First-principles data

BaSrSi (space group F-43m) / PET-OMat-S (machine-learned potential) / formation energy from the elements: -0.31 eV per atom
VPbO2 (space group R-3m, no. 166) / GGA-PBEsol / density of electronic states g(E) within roughly 0.2 eV on either side of the Fermi level: 0.978 states/eV per atom / mean carrier speed at the Fermi energy: 2.194 10⁵ m/s / spin polarization near EF: 89.82 % / highest spin magnetic moment among all atomic sites: 1.482 Bohr magnetons
NaScGeO4 (space group I-4, no. 82) / SCAN+rVV10 / mean atomic volume: 15.7 Å^3/atom
In2AlAs3 (space group Imm2, no. 44) / vdW-DF3-opt2 / mean atomic volume: 26.8 Å^3/atom
MgZnSi2Sb4 (space group I-4, no. 82) / rev-vdW-DF2 / theoretical E_gap: 0.51 eV
In2AlGaTe4 (space group P1, no. 1) / WC (remark: doubtful: it includes the strain energy of another functional's geometry) / formation energy from the elements: -0.25 eV per atom
Na2LiRhH6 (space group P-3m1), +1.6% biaxial strain in the (0001) plane, other dimensions held / AM05 / theoretical minimum vertical band gap: 3.126 eV
SrCaAl4O8 (space group F-43m, no. 216) / r2SCAN+D3(BJ)-ATM (remark: without LO-TO splitting) / ω_max(Γ): 815 cm-1
V2MoWO10 (space group P-4, no. 81) / LDA+SOC (remark: not the ground state) / highest spin magnetic moment among all atomic sites: 0.726 Bohr magnetons / largest single-atom μ_orb (magnitude): 0.042 Bohr magnetons
L10 AuCu, -1% axial strain in the [110] direction / PET-OMat-S (machine-learned potential) / mean atomic volume: 14.9 Å^3/atom; vs observed: unstrained AuCu (P4/mmm): volume = 14.39 Å³/atom (diffraction)
MgZn2S2Te (space group Imm2, no. 44), -1.6% axial strain in the [100] direction / r2SCAN meta-GGA / theoretical minimum vertical band gap: 1.720 eV
CaYZn4 (space group Immm, no. 71) / HISS (remark: without LO-TO splitting) / ω_max(Γ): 209 cm-1
HfMoNiSi2 (space group I-4m2, no. 119), keeping the HfCoNiSi2 lattice / GAM / density of electronic states g(E) within roughly 0.2 eV on either side of the Fermi level: 0.576 states/eV per atom
In2TeS (space group Pmn21, no. 31), +2% uniaxial deformation along [001], cell otherwise fixed / GGA-PBEsol (remark: doubtful: it relaxed to a cell whose proportions differ from the given one's by over 8%) / lowest optical-branch frequency at the BZ center (negative for an imaginary mode): 33.88 cm-1 / ⟨ε∞⟩: 14.90 / static refractive index n(0) averaged over directions: 3.860
AcAg2BSeS3 (space group P1, no. 1) / r2SCAN meta-GGA / avg. NN distance (Se): 2.106 Å
EuZn3In (space group I4mm) / SevenNet-l3i5 (machine-learned potential) / lowest optical-branch frequency at the BZ center (negative for an imaginary mode): -30.38 cm-1